formula, symmetry, case, functional, remark, result, experiment
Ag8Cd4MnSn3Se12S4, "Cm, monoclinic", -, HSE06, -, calculated energy band gap 0.0 eV, -
Hf3Zn4Ga4, Immm, "neutral Hf vacancy, Hf-rich", r2SCAN, -, energy of formation 1.5 eV, -
LiLa2MoO6, P21/c, -, r2SCAN, the magnetic order is undecided, magnetic moment per atom 0.1 μ_B/atom, -
Ag2BiCuSe4 (silver bismuth copper selenide), "I-42m, tetragonal", neutral silver-site vacancy, r2SCAN+rVV10, -, ΔM_tot per vacancy 0.00 μB, -
AgCuS (silver copper sulfide), "Cmcm, orthorhombic", -, HSE06, -, E_f -0.2 eV per atom, -
chalcopyrite BeSiAs2, -, -, "r2SCAN, without spin-orbit coupling, over all directions", -, electron effective mass m* 0.34 m0, -
ZnBe3Se4 (zinc beryllium selenide), "I-42m, tetragonal", -, HSE06, -, "calculated smallest direct band-gap energy Eg,dir 3.53 eV; bandgap calculated with spin–orbit coupling (SOC) 3.38 eV", -
ZnAlSbTe, "Pmm2, orthorhombic", -, HSE06, -, "calculated smallest direct band-gap energy Eg,dir 1.52 eV; bandgap calculated with spin–orbit coupling (SOC) 1.17 eV", -
perovskite LuGaO3, Pnma, (121) surface, r2SCAN, "on (121), O next to Ga and Lu, H to Lu and O", r²SCAN barrier height ΔE‡ for dissociating adsorbed H2O 0.02 eV; r2SCAN TS energy for H2O dissociation relative to the gas-phase molecule and clean surface -1.09 eV, -
Ba2CuS3 (barium copper sulfide), "Immm, orthorhombic", -, r2SCAN, -, magnetic moment per atom 0.0 μ_B/atom, -
CaZnGa3 intermetallic, "I4mm, tetragonal", (100) slab, r2SCAN, -, vacuum work function 3.9 eV, -
defect chalcopyrite CdIn2Te4, -, -, r2SCAN+rVV10, -, ρ 5.73 g/cc; decomposition energy ΔEd (compound minus competing phases) -18 meV per atom; atomization energy per atom 2.85 eV per atom, density 5.9 g/cm³ (defect chalcopyrite)
beta-NiC2O4, -, -, HSE06, -, atomic volume 10 Å^3/atom, -
AgCdGaTe3 (silver cadmium gallium telluride), "I-42d, tetragonal", (105) slab, r2SCAN+rVV10, perhaps lowered by a distortion, surface energy 0.4 J/m2, -
LuPdGa, Pnma, (101) surface, r2SCAN, -, surface energy 1.3 J/m2, -
AlSbO4, I41md, (100) surface, r2SCAN, -, surface energy 1.4 J/m2, -
Pr3CBr5, "P-1, triclinic", -, HSE06, 4f levels left out, calculated energy band gap 0.9 eV, -
calcite-type AlBO3, -, "gap: HSE06, wavelength: 193, thickness: 500", r2SCAN with independent particles and HSE06's gap, -, spread in the absorption edge across light polarizations 0.11 eV; α at λ = 193 nm 0.00 per μm; photovoltaic efficiency limit for an absorber thickness of 500 nm 0.0 %; ion-clamped dielectric constant within the independent-particle approximation (IPA) 2.92; Abbe value 92.9, -
perovskite SrCeO3, -, -, "the study of doping limits (r2SCAN, against HSE06's band edges)", -, "Fermi-level limit for hole doping, measured upward from the top of the valence band 1.50 eV", -
Fe2Pd6Cu intermetallic, "Fmmm, orthorhombic", (100) slab, r2SCAN, -, surface energy 1.8 J/m2, -
Ca6GaN5 (calcium gallium nitride), "P6_3/mcm, hexagonal", -, G0W0 with spin-orbit coupling, -, calculated energy band gap 1.7 eV, -
wurtz-kesterite Cu2ZnSiS4(010) surface, -, -, r2SCAN, "on (010), next to S and Zn", dissociative adsorption barrier of gas-phase H2 (r2SCAN) 1.111 eV; r2SCAN final-state (FS) energy of H2 split into neighbouring adsorbates 0.75 eV; r2SCAN TS energy for H2 dissociation relative to the gas-phase molecule and clean surface 1.11 eV, -
Sr12Al14O33 (strontium aluminum oxide), "I-4, tetragonal", interstitial hydrogen atom, "derived from the study of a defect (r2SCAN, against HSE06's band edges), and from the study of self-trapping (r2SCAN, with the carrier's self-interaction removed)", -, energy cost of replacing a hole with a proton -1.34 eV, -
Mn2CoB2, Cmmm, (041) surface, r2SCAN, -, surface energy 2.6 J/m2, -
CoNi3Ge4, P21/m, (012) surface, RPBE, "on (012), O next to Ge, H to Co", RPBE energy barrier for dissociative chemisorption of H2O(g) 0.79 eV; activation barrier Ea for H2O(ads) dissociation calculated with the RPBE functional 0.87 eV; ETS for H2O dissociation in RPBE 0.79 eV, -
LaRh3Ga2 intermetallic, "P6/mmm, hexagonal", neutral rhodium-site vacancy, r2SCAN, -, ΔM_tot per vacancy 0.00 μB, -
Ti4As3 (titanium arsenide), "I-43d, cubic", -, PBEsol, -, bulk modulus B0 146 GPa, -
Mg8Cd7SnO16 (magnesium cadmium tin oxide), "P-1, triclinic", -, r2SCANh, -, E_f -2.0 eV per atom, -
GdRuIn5 intermetallic, "P4/mmm, tetragonal", (001) slab, r2SCAN, "on the GdIn side of (001), with the saddle 0.05 eV below the gas", dissociative adsorption barrier of gas-phase H2O (r2SCAN) 0.00 eV, -
anti-La2O3-type Mg3Sb2, -, -, r2SCAN+rVV10, -, atomic volume 26 Å^3/atom, volume 26.18 Å³/atom (diffraction)
InSbSe(10-14) surface, "R-3m, rhombohedral", -, r2SCAN+rVV10, perhaps lowered by a distortion, surface energy 0.1 J/m2, -
Fe8Co intermetallic, "R-3, rhombohedral", -, r2SCAN, -, rigidity modulus 64 GPa; E 172 GPa, -